Computed values

cubic Ca(100) on a wolframite InNbO4(110) substrate
functional: r2SCAN+rVV10
remark: this method failed a lab check: work of separation
work of separation: 2.85 J/m²

cubic SrF2(110) on top of cubic CaS(100)
functional: r2SCAN+rVV10 with HSE06 band edges
hole barrier from the film into the substrate: -5.25 eV
electron barrier from the substrate into the film: 0.424 eV

hexagonal ZnS(0001)A on top of tetragonal TeO2(110)
functional: r2SCAN+rVV10 with HSE06 band edges
hole barrier from the film into the substrate: -0.395 eV
electron barrier from the substrate into the film: -1.08 eV

Os contact on CdTe(110)
functional: r2SCAN with HSE06 band edges
remark: this method failed a lab check: a barrier's change between two contacts on one III–V crystal; this method failed a lab check: a barrier's change between two nitrides or other such compounds on Si or Ge
Ec − EF at the interface: 0.0282 eV
EF − Ev at the interface: 1.21 eV

Ga0.375Al0.625N/GaN heterojunction on a (0001) AlN substrate
functional: HSE06+SOC
electron barrier from the first layer into the second layer: -0.768 eV
calculated band gap Eg of the first layer: 4.69 eV
calculated band gap Eg of the second layer: 3.32 eV

TiSi2(001) (Fddd) on a SnSe(100) (Pnma) substrate
functional: r2SCAN+rVV10
shortest interatomic distance across the interface: 2.58 Å
interface dipole barrier: -0.0848 eV

ZnSc2O4 [No. 62]
functional: DD-RSH-CAM with spin-orbit coupling
calculated E_gap: 6.25 eV

Im-3m Na(110) on P63/mmc RhTe(10-10)
functional: r2SCAN+rVV10
work of separation: 1.31 J/m²
shortest interatomic distance across the interface: 3.01 Å
junction contact potential: -1.88 eV

Fd-3m LuIr2(111) on P63/mmc WSe2(0001)
functional: r2SCAN+rVV10
shortest interatomic distance across the interface: 2.53 Å
interface dipole barrier: -0.418 eV

Bi4Se3S3(0001) [No. 160]
functional: r2SCAN+rVV10
surface energy: 0.15 J/m²

P-4m2 Ga2AsP(100) [zincblende (110)] on Pnnm RuP2(010)
functional: r2SCAN+rVV10
work of separation: 1.10 J/m²
shortest interatomic distance across the interface: 2.18 Å
interface dipole barrier: -0.827 eV

ZrRhGa [P-62m]
functional: r2SCAN
work of adhesion at the interface with Cu(001) calculated with the r2SCAN functional: 3.17 J/m²
r2SCAN wetting ratio with Cu(001): 0.908

cubic Cs2SnCl6(111) on a trigonal SnS2(0001) substrate
functional: r2SCAN+rVV10
work of separation: 0.237 J/m²
shortest interatomic distance across the interface: 3.72 Å
interface dipole barrier: -0.192 eV

monoclinic Bi2O3(10-1) on top of cubic AgCl(100)
functional: r2SCAN+rVV10 with HSE06 band edges
hole barrier from the film into the substrate: 0.759 eV
electron barrier from the substrate into the film: 1.46 eV

Ga3O3(PO4) [No. 160]
functional: r2SCAN
average volume per atom: 11.1 Å3/atom
experiment: volume = 10.98 Å³/atom (293 K, diffraction)

trigonal PtSe2(0001) on a monoclinic Cu2GeS3(010) substrate
functional: r2SCAN+rVV10
remark: this method failed a lab check: work of separation
work of separation: 0.242 J/m²

cubic CaO(100) on a monoclinic Gd3BiO3(20-1) substrate
functional: r2SCAN+rVV10
work of separation: 0.675 J/m²
shortest interatomic distance across the interface: 2.23 Å
interface dipole barrier: -2.83 eV

MoTeS/HfSe2 van der Waals heterostructure
functional: HSE06 with r2SCAN's spin-orbit shift
calculated band gap Eg of the bottom layer: 1.13 eV
calculated band gap Eg of the top layer: 1.49 eV

MoSeS on SnSe2
functional: r2SCAN+rVV10 with HSE06 band edges
electron barrier from the bottom layer into the top layer: 0.713 eV

Zn0.75Cd0.25S0.8125Te0.1875/Zn0.625Cd0.375S0.4375Se0.5625 heterojunction on a (001) GaAs substrate
functional: HSE06+SOC
electron barrier from the first layer into the second layer: -0.195 eV
hole barrier from the first layer into the second layer: 0.234 eV
calculated band gap Eg of the first layer: 2.12 eV
calculated band gap Eg of the second layer: 2.16 eV

tetragonal ZnSiAs2(100) on a tetragonal CaHI(001) substrate
functional: r2SCAN+rVV10
work of separation: 0.203 J/m²
shortest interatomic distance across the interface: 3.53 Å
interface dipole barrier: -0.0107 eV

rhombohedral Y2C(0001)/β-Ag2MoO4(111) Schottky contact
functional: r2SCAN+rVV10 with HSE06 band edges
remark: this method failed a lab check: a barrier's change between two metals on one substrate
Ec − EF at the interface: 1.46 eV
EF − Ev at the interface: 2.03 eV

hexagonal SrPd5(10-10)/tetragonal CdSnP2(110) Schottky contact
functional: r2SCAN+rVV10 with HSE06 band edges
remark: this method failed a lab check: a barrier's change between two metals on one substrate
Ec − EF at the interface: 0.250 eV
EF − Ev at the interface: 0.949 eV

tetragonal ZnF2(101) on top of cubic CrN(100)
functional: r2SCAN+rVV10 with HSE06 band edges
hole barrier from the film into the substrate: -4.28 eV
electron barrier from the substrate into the film: 0.258 eV